tetragonal Ni4Pd3 intermetallic (No. 139), constrained to the Ni4Ag3 lattice
functional: GGA-PBEsol
mean density of states in a window of roughly ±0.2 eV centred on E_F: 1.571 states/eV per atom
spin polarization near the Fermi level: -72.75 %
maximum local spin moment: 0.787 Bohr magnetons

tetragonal FePd6Ru intermetallic (No. 123)
functional: PBEsol+SOC
remark: doubtful
mean density of states in a window of roughly ±0.2 eV centred on E_F: 1.146 states/eV per atom
maximum local spin moment: 3.244 Bohr magnetons
magnitude of the largest atomic orbital magnetic moment: 0.072 Bohr magnetons

trigonal CoAu5In2Bi2 intermetallic (No. 156), at 0.5 GPa
functional: GGA-PBEsol
remark: doubtful
mean density of states in a window of roughly ±0.2 eV centred on E_F: 0.477 states/eV per atom

trigonal C1 N2 O2 Sm2 (No. 164)
functional: GGA-PBEsol
mean density of states in a window of roughly ±0.2 eV centred on E_F: 1.844 states/eV per atom
spin polarization near the Fermi level: 100 %
maximum local spin moment: 5.016 Bohr magnetons

rhombohedral Hf4InGaC2 (hafnium indium gallium carbide) (No. 166)
functional: HSE
mean density of states in a window of roughly ±0.2 eV centred on E_F: 0.210 states/eV per atom

rock-salt NpS, biaxial ε_∥ = +2.4%, (001) plane
functional: HSE12s
remark: doubtful: the cells may be in different spin or electronic states, so their differences needn't come from the stated change
mean density of states in a window of roughly ±0.2 eV centred on E_F: 1.066 states/eV per atom
spin polarization near the Fermi level: 69.63 %
maximum local spin moment: 3.752 Bohr magnetons
strain energy E_s: -18.39 meV/atom
average of the two in-plane principal stresses (tension taken as positive): 3.008 GPa
measured: unstrained NpS (Fm-3m): ordered moment = 0.7 μB (for Np)

Y2CoNi4Si3 (P-4m2), +1% uniaxial strain along [100]
functional: TPSS
mean density of states in a window of roughly ±0.2 eV centred on E_F: 0.733 states/eV per atom
spin polarization near the Fermi level: -10.59 %
maximum local spin moment: 1.649 Bohr magnetons

hexagonal As1 C2 Sn1 Ta4 (No. 187)
functional: r2SCAN+SOC
mean density of states in a window of roughly ±0.2 eV centred on E_F: 0.361 states/eV per atom